First-principles data

We ran PET-OMAD-S+D3(BJ) (machine-learned potential) on CdCl<sub>6</sub>Mg<sub>2</sub> (#12) and found that its lowest optical phonon at the zone centre (negative if imaginary) is 45.74 cm⁻¹.
We ran DFT (PBE) on L12 LaPd<sub>3</sub> (#221) (-3% biaxial (001) strain at constant perpendicular cell length) and found that its mean Fermi velocity is 7.431 10⁵ m/s, its energy relative to the unstrained cell is 29.06 meV/atom and its mean in-plane stress, positive in tension is -8.810 GPa.
When tetragonal AgInSe<sub>2</sub> is calculated with PBE+D4 (remark: without LO-TO splitting), the highest zone-center phonon frequency is 206 cm⁻¹. In experiments on it, the highest zone-centre phonon is 219 cm⁻¹ (single crystal, polarised far-infrared reflectivity at room temperature).
We ran GFN1-xTB (tight binding) on 8H-CSi (#186) (ε_[11-20] = +1.5%, uniaxial) and found that its mean electron effective mass is 0.55 electron masses. Experiment gives unstrained CSi (α, P63mc) an electron mass of 0.6 m_e (averaged effective mass).
We ran DFT-LDA on AlGaInN<sub>3</sub> (#156) and found that its calculated band gap is 0.8 eV.
When Co<sub>4</sub>PdSi<sub>10</sub> (#139) is calculated with MACE-MPA-0 (machine-learned potential), the volume is 14 Å³ per atom.
We ran PET-OMAD-S (machine-learned potential) on Nb<sub>2</sub>Si<sub>6</sub>Ti (#21) and found that its lowest optical phonon at the zone centre (negative if imaginary) is 132.8 cm⁻¹.
We ran HSE06@PBE on Ag<sub>2</sub>Ge<sub>2</sub>O<sub>3</sub> (#166) (at 6 gigapascals) and found that its calculated smallest direct gap is 2.373 eV.
When rock-salt CdTe (#225) (under biaxial strain of +0.5% in the (001) plane) is calculated with DFT-LDA (remark: doubtful), the density of states at the Fermi level is 0.514 states/eV per atom.
We ran PBE+D3(BJ) on Cl<sub>5</sub>Nb (#63) and found that its density is 2.888 g/cm³, its mean distance to the nearest neighbour is 2.478 Å, its lattice constant a is 4.390 Å, its lattice constant b is 12.63 Å, its lattice constant c is 11.21 Å and its shortest distance from Nb to another atom is 2.290 Å. Experimentally, Cl5Nb (C2/m) has a density of 2.74 g/cm³.
When C<sub>5</sub>GeSi<sub>5</sub>Sn (#8) (under biaxial strain of +1% in the (001) plane) is calculated with r2SCAN meta-GGA, the density of states within about 0.4 eV of the Fermi level is 0.142 states/eV per atom, the energy relative to the unstrained cell is 2.000 meV/atom and the mean in-plane stress, positive in tension is 1.873 GPa.
We ran PET-OMat-S+D3(BJ) (machine-learned potential) on ordered Sb<sub>2</sub>S<sub>0.5</sub>Te<sub>2.5</sub> (#6) (ε_[001] = -3%, uniaxial) and found that its volume is 30 Å³ per atom.
When BGaP<sub>2</sub> (#160) is calculated with PET-OMAD-S (machine-learned potential) (remark: without LO-TO splitting), the highest zone-center phonon frequency is 708 cm⁻¹.
We ran DFT (PBE) on Mo<sub>2</sub>N<sub>3</sub>Zr (#164) (under biaxial strain of -2% in the (0001) plane) and found that its calculated band gap is 0.0 eV.
When BIn<sub>3</sub>N<sub>4</sub> (#156) is calculated with GW (G0W0@PBEsol), the calculated smallest direct gap is 0.736 eV.
When ordered Si<sub>0.5</sub>Ge<sub>2.5</sub>N<sub>4</sub> (#6) (under biaxial strain of -3% in the (001) plane) is calculated with DFT (PBEsol), the volume is 12 Å³ per atom.
We ran RPBE on ordered Ba<sub>0.5</sub>Sr<sub>0.5</sub>TiO<sub>3</sub> (#99) (ε_[100] = -1.2%, uniaxial) and found that its volume is 13 Å³ per atom.
When B<sub>2</sub>CoNb<sub>2</sub> (#128) is calculated with DFT (PBE), the largest spin moment on one atom is 1.180 μB.
We ran DFT (PBE) on rock-salt MgS (+2.25% biaxial (111) strain at constant perpendicular cell length) and found that its hole mass (harmonic mean over directions) is 0.494 m_e.
When CN<sub>2</sub>Ti<sub>2</sub>Zr (#139) (under biaxial strain of -1.5% in the (110) plane) is calculated with r2SCAN meta-GGA, the volume is 11 Å³ per atom.
We ran optB88-vdW on ordered PbTi<sub>0.5</sub>Hf<sub>0.5</sub>O<sub>3</sub> (#25) (remark: doubtful) and found that its hole mass (harmonic mean over directions) is 0.534 m_e.
When ZnCd2S2Se (P3m1) is calculated with DFT (PBE), the volume is 25 Å³ per atom.
When SnReNi2 (Fm-3m, #225) (constrained to the Ni2MnSn lattice) is calculated with DFT (PBEsol), the density of states within about 0.2 eV of the Fermi level is 1.158 states/eV per atom, the mean Fermi velocity is 2.172 10⁵ m/s, the spin polarisation near the Fermi level is -13.13 %, the elastic constant C11 is 229.3 GPa, the elastic constant C12 is 262.0 GPa and the elastic constant C44 is 97.94 GPa.
When AlN (under biaxial strain of -2% in the (0001) plane) is calculated with DFT (PBE), the static dielectric constant is 8. In experiments on unstrained AlN (wurtzite, P63mc), the static permittivity is 8.5 (300 K).